First-principles data

Calculations on U2Ni21B6 (Fm-3m) with DFT (r2SCAN) yield a formation energy from the elements of -0.30 eV/atom.
With r2SCAN+rVV10, we obtain for niningerite (MgS) a mean atomic volume of 17.4 Å3/atom. When MgS (Fm-3m) is measured, the volume is 17.61 Å³/atom (diffraction).
With DFT (r2SCAN), we obtain for the (010) facet of CHfTi2 (Cmmm) a work function of 3.19 eV.
With DFT (r2SCAN), we obtain for the (001) surface of CaPb16Zn3Ti4Nb8O48 (Cm) a specific surface energy of 0.83 J m-2.
Calculations on BiGaTe2 (R3m) with r2SCAN+rVV10 yield a formation energy from the elements of -0.15 eV/atom.
Calculations on rhombohedral MoS2 with r2SCAN+rVV10 yield a modulus of rigidity of 39 GPa and a modulus of elasticity in tension of 96 GPa. In the lab, MoS2 (phase not stated) shows a Young's modulus of 270 GPa (ultrathin 2D layer).
With DFT (r2SCAN), we obtain for the (10-11) facet of AlFe3Lu2 (R-3m) a work function of 3.03 eV.
With DFT (r2SCAN), we obtain for the (310) facet of TcTi (Pm-3m) a work function of 3.72 eV.
Calculations on Sc4SeTe2 (R-3m) with DFT (PBEsol) yield a bulk modulus B of 69 GPa.
Calculations on AsO4TlZn (P21) with r2SCAN+rVV10 yield a mean atomic volume of 15.7 Å3/atom.
Calculations on the (20-1) facet of Cs2Se3Sn (C2/m) with r2SCAN+rVV10 yield a specific surface energy of 0.22 J m-2.
With DFT (r2SCAN), we obtain for As3CsO12Zr2 (R-3c) a density of 4.09 g/cc, an E_hull (compound itself excluded from the hull) of -42 meV atom⁻¹ and a cohesion energy of 5.33 eV/atom.
Calculations on Sc4NiCd (F-43m) with DFT (r2SCAN) yield a density of 4.65 g/cc, an E_hull (compound itself excluded from the hull) of 1 meV atom⁻¹, a cohesion energy of 3.94 eV/atom and a DOS at the Fermi level of 0.98 per eV per atom.
With HSEsol, we obtain for Cs16MgHg7I8Br24 (Cm) a mean atomic volume of 42.6 Å3/atom.
Calculations on Lu7O32WY8 (P1) with DFT (r2SCAN) yield a density of 7.31 g/cc, an E_hull (compound itself excluded from the hull) of 111 meV atom⁻¹ and a cohesion energy of 6.52 eV/atom.
With hybrid DFT (HSE06), we obtain for Bi2Pb2Te5 (P-3m1) a calculated lowest direct bandgap of 1.00 eV and a bandgap calculated with spin–orbit coupling (SOC) of 0.05 eV.
With DFT (r2SCAN), we obtain for Ba8Nb19O36Zr (P4/mmm) a bulk modulus B of 193 GPa.
Calculations on the (010) facet of AgBi2O4Rb (C2/m) (atoms: as cut, against: InP) with band alignment in G0W0 (on r2SCAN's bands) yield a G0W0 ionization potential of 5.94 eV, an EA (G0W0) of 2.75 eV, a G0W0 conduction band offset relative to InP of 1.79 eV, a hole barrier height Φh from InP (G0W0) of -0.04 eV and a lower of the electron and hole barriers from InP (G0W0) of -0.04 eV.
With DFT (r2SCAN), we obtain for CsAuCl3 (Pm-3m) a mean atomic volume of 27.2 Å3/atom. When CsAuCl3 (Fm-3m) is measured, the volume is 28.61 Å³/atom (diffraction).
Calculations on Ca3Pd4Si4 (Immm) with DFT (r2SCAN) yield a magnetic moment per atom of 0.00 μ_B/atom.
With DFT (r2SCAN), we obtain for Ga4In2O9 (P-3c1) a calculated Eg of 2.70 eV.
Calculations on the (20-21) facet of LaPbPd (P-62m) with DFT (r2SCAN) yield a specific surface energy of 0.91 J m-2.
With DFT (r2SCAN), we obtain for a neutral missing cobalt atom (VCo) in Al19Co6 (C2/m) a net magnetic moment of the vacancy supercell relative to the pristine supercell of 0.00 μB.
Calculations on In2P4SnZn (I-42m) with r2SCAN+rVV10 yield a modulus of rigidity of 38 GPa and a modulus of elasticity in tension of 97 GPa.
With DFT (r2SCAN), we obtain for Ba2In5Mg3 (P-4m2) a bulk modulus B of 38 GPa.
Calculations on CsO12Sb3Zr2 (R-3c) (temperature: 300) with PET-OMAD, anharmonic (SCPH), on a structure that the potential relaxed and DFT didn't yield a lowest static phonon frequency in the supercell at 300 K (SCPH, machine-learned potential) of -34 1/cm, a static-limit frequency of the lowest-lying mode that doubles the unit cell, from SCPH at 300 K with a machine-learned force field of -34 1/cm, a static-limit frequency of the softest q = 0 optical phonon (if polar) at 300 K from SCPH with a machine-learned force field of -26 1/cm, a degree of anharmonicity at 300 K with zero-point vibrations included (SCPH, ML potential) of 0.30, a temperature above which the structure is dynamically stable by SCPH with a machine-learning interatomic potential of 1080 K and a degree of anharmonicity σ at 300 K from SCPH with a machine-learning interatomic potential, neglecting zero-point vibrations of 0.33.
Calculations on Hf4N5Sc (R-3m) with r2SCAN+rVV10 yield a bulk modulus B of 272 GPa.
Calculations on CuRh2Sb (Fm-3m) with r2SCAN+rVV10 yield a formation energy from the elements of -0.30 eV/atom.
Calculations on MgO (F-43m) with TDDFT on the F centre (PBE0, in an embedded cluster) yield a mean F-center absorption energy (TDDFT) of 4.34 eV, a lowest F-center absorption energy (TDDFT) of 4.341 eV and a F-center band splitting (TDDFT) of 0.00 eV.
Calculations on CuInMg2S4 (Pmn21) with DFT (r2SCAN) yield a mean atomic volume of 21.9 Å3/atom.
With hybrid DFT (HSE06), we obtain for In2Se4Sn (Cc) a calculated Eg of 1.86 eV.
Calculations on the (10-2) facet of BBaS3 (P21/c) with r2SCAN+rVV10 yield a specific surface energy of 0.47 J m-2.